Simulation summary

Crystal	Symmetry	System	Theory	Remark	Result	experiment
zinc-blende LiI	F$\bar{4}$3m, no. 216	-	GGA-PBE	-	calculated minimum direct band gap 4.498 eV	LiI (rock salt, Fm-3m): band gap = 6.1 eV (mostly low-temperature values)
orthorhombic In$_{8}$AsPSb$_{6}$	Imm2, no. 44	uniaxially strained by -0.75% along [100]	r²SCAN	-	calculated bandgap energy 0.0 eV	-
tetragonal TiTaNb$_{2}$N$_{4}$	P4/mmm, no. 123	external pressure of 4.5 GPa	r²SCAN	-	near-Fermi-level density of states (DOS, window half-width ≈ 0.2 eV) 0.424 states/eV per atom	-
L12 MgAg$_{3}$	-	+1% (001) biaxial strain	optB88-vdW	-	volume 18 Å³ per atom	unstrained MgAg3 (Pm-3m): volume = 17.34 Å³/atom (diffraction)
cubic GdEuB$_{12}$	Fm$\bar{3}$m, no. 225	-	PBE+U	-	lattice parameter a 8.281 angstrom	-
trigonal Ga$_{4}$TeSe$_{3}$	P3m1, no. 156	+1% (0001) biaxial strain	PBE+D3(BJ)	-	calculated minimum direct band gap 0.258 eV	-
Mg4InNbO8	I-4	-	DFT-LDA	-	m$_{e}$* 0.41 m_e	-
ZnGeS2	No. 129	under 2 GPa	r2SCAN+rVV10	-	lattice parameter a 4.576 angstrom; cell parameter along the c axis 8.135 angstrom; density 3.940 g/cm3; avg. NN distance r$_{NN}$ 2.424 angstrom; Ge-site bond length averaged over the 5 nearest neighbours 2.475 angstrom	-
Ti3SiO8	P2/m	-	GGA-PBE	-	m$_{h}$* (harmonic average over directions) 2.045 m_e	-
hexagonal LiCaSn	P6$_{3}$/mmc, no. 194	-	PBE+rVV10L	doubtful: it includes the strain energy of another functional's geometry	E$_{f}$ -0.4 eV atom⁻¹	-
Ge2Sb2S5	Cm	-0.8% uniaxial strain along [001]	r²SCAN	-	energy difference ΔE with respect to the unstrained lattice 0.264 meV atom⁻¹; σ (uniaxial, tension positive) -0.402 GPa	-
rhombohedral PdAu	R$\bar{3}$m, no. 166	+1.6% (0001) biaxial strain	EAM (force field)	-	lowest zone-center optical phonon frequency (negative if imaginary) 72.91 1/cm	-
monoclinic WMoTe$_{4}$	Cm, no. 8	-	PBE+D3(BJ)	doubtful	mean clamped-ion dielectric constant 17.47; isotropically averaged refractive index n(λ → ∞) 4.180	-
Sn2GeSi	P3m1	-	PET-OMat-S (machine-learned potential)	-	volume 29 Å³ per atom	-
orthorhombic CoFe	Cmmm, no. 65	external pressure of 4 GPa	EAM (force field)	-	volume 11 Å³ per atom	CoFe (Pm-3m) at ambient pressure: volume = 11.66 Å³/atom (diffraction)
triclinic Ag$_{2}$MgHgAs$_{2}$S$_{6}$	P1, no. 1	-	HSE06+D3(BJ)	-	calculated minimum direct band gap 2.550 eV	-
Mo2SSeTe2	P3m1	(0001) biaxial strain, ε = +2%	r2SCAN+rVV10	-	lattice parameter a 3.452 angstrom; density 6.724 g/cm3; avg. NN distance r$_{NN}$ 2.606 angstrom; shortest Se–neighbor distance in the first coordination shell 2.575 angstrom; longest Se–neighbour distance in the first coordination sphere 2.575 angstrom	-
B1 LiCl	-	-2% (110) biaxial strain	GGA-PBEsol	-	static relative permittivity 10	unstrained LiCl (NaCl type, Fm-3m): static permittivity = 11.05
cubic MnAl	Pm$\bar{3}$m, no. 221	at the lattice parameters of MnFe	GGA-PBEsol	-	near-Fermi-level density of states (DOS, window half-width ≈ 0.2 eV) 0.997 states/eV per atom; average v$_{F}$ 3.148 10⁵ m/s; spin polarisation near the Fermi level -79.60 %; largest single-site spin moment (m$_{max}$) 1.567 μ_B	unstrained MnAl (τ, P4/mmm): ordered moment = 1.94 μB (for Mn)
tetragonal PbCdGeSe$_{4}$	I$\bar{4}$, no. 82	-	GLLB-SC	-	m$_{e}$* 0.79 m_e	-
rhombohedral PtCu$_{2}$Al$_{2}$	R3m, no. 160	-	LAK	-	near-Fermi-level density of states (DOS, window half-width ≈ 0.2 eV) 0.367 states/eV per atom	-
Bi$_{2}$InSbTe$_{6}$	-	2D slab, in-plane ε$_{xx}$ = ε$_{yy}$ = +1%	HSE03	doubtful	ionization potential (IP) 5.5 eV	-
trigonal GeSi$_{7}$C$_{8}$	P3m1, no. 156	uniaxially strained by -2.25% along [0001]	GFN1-xTB (tight binding)	-	m$_{h}$* (harmonic average over directions) 0.892 m_e; energy difference ΔE with respect to the unstrained lattice 7.797 meV atom⁻¹; σ (uniaxial, tension positive) -9.787 GPa	-
trigonal HfSnPtSe$_{6}$	P3m1, no. 156	-	PBE+D3(BJ)	-	density 7.641 g/cm3; avg. NN distance r$_{NN}$ 2.637 angstrom; lattice parameter a 3.765 angstrom; cell parameter along the c axis 17.11 angstrom; Sn-site bond length averaged over the 6 nearest neighbours 2.711 angstrom	-